Calculated properties

With HSEsol, we obtain for Co2AgCu [Cm] (remark: doubtful: the cells may be in different spin or electronic states, so their differences needn't come from the stated change) a DOS within ~0.4 eV of E$_{F}$ of 0.254 states/eV per atom, a spin polarization P close to the Fermi level of -10.58 % and a highest spin moment of any atom of 2.228 Bohr magnetons.

Calculations on NiPd$_{4}$In [Cmmm, #65] with DFT-r2SCAN yield a first-shell Pd bond distance (max.) of 2.834 Å.

With PET-OMAD-S (machine-learned potential), we obtain for LuMoN$_{3}$ [Ama2, #40] (remark: without LO-TO splitting) a top zone-centre optical mode of 868 cm⁻¹.

With DFT-HSE06, we obtain for Fe$_{3}$Mn$_{2}$Pt$_{4}$Ni$_{3}$ [P2/m, #10] (remark: not the ground state) a DOS within ~0.4 eV of E$_{F}$ of 0.247 states/eV per atom, a spin polarization P close to the Fermi level of -17.01 % and a highest spin moment of any atom of 4.020 Bohr magnetons.

Calculations on MgSiB$_{4}$ [P6/mmm, #191] with DFT-r2SCAN yield a formation energy from the elements of 0.19 eV/atom.

Calculations on rocksalt cobalt mononitride with DFT (LDA) (remark: doubtful: it includes the strain energy of another functional's geometry) yield a relative energy vs. the sphalerite-type polymorph of 371.6 meV/atom.

With HISS, we obtain for In$_{2}$PbC [P6$_{3}$/mmc, #194] a theoretical energy band gap of 0.00 eV.

Calculations on HfMnC [P-62m] with DFT-r2SCAN yield a unit-cell parameter a of 6.108 Å, a c-axis length of 3.081 Å, a mass density of 12.28 g/cc and a mean nearest-neighbour distance of 2.276 Å.

With DFT-r2SCAN, we obtain for cotunnite hafnia [Pnma, #62] (-1% uniaxial strain along [010]) a median photon energy of the optical transitions of 9.502 eV, an E$_{strained}$ − E$_{unstrained}$ of 1.020 meV/atom and a uniaxial normal stress (compression negative) of -3.040 GPa.

With DFT-PBEsol, we obtain for Pd$_{4}$Cu$_{5}$ [Immm, #71] a unit-cell parameter a of 2.709 Å, a cell parameter along the b axis of 8.053 Å, a c-axis length of 10.61 Å, a mass density of 10.67 g/cc and a mean nearest-neighbour distance of 2.531 Å.

With DFT-HSE06, we obtain for TaV$_{7}$ [I4/mmm, #139] (+4.5% shear strain between [001] and [100]) a DOS within ~0.2 eV of E$_{F}$ of 1.242 states/eV per atom.

Calculations on C$_{6}$H$_{5}$ClN$_{2}$ [P$\bar{1}$, #2] with r2SCAN+D3(BJ) yield an atomic volume of 11.3 Å³/atom. As measured, C6H5ClN2 (P-1) has a volume of 12.61 Å³/atom (123 K, diffraction).

With DFT-PBEsol, we obtain for Cu$_{3}$Sn [P6$_{3}$/mmc, #194] (+1.5% shear strain between [0001] and [11-20]) (remark: doubtful) a DOS within ~0.2 eV of E$_{F}$ of 0.287 states/eV per atom.

With DFT-r2SCAN, we obtain for cubic NaTaO3 [Pm-3m] (remark: doubtful) an average electron effective mass of 0.42 m₀.

With DFT (LDA), we obtain for Al$_{3}$B$_{3}$N$_{5}$P [Cm, #8] a theoretical min. direct gap of 1.674 eV.

Calculations on HfNiGa [P-62m] (+3% uniaxial strain along [0001], other dimensions held) with DFT-PBEsol yield a DOS within ~0.2 eV of E$_{F}$ of 0.415 states/eV per atom.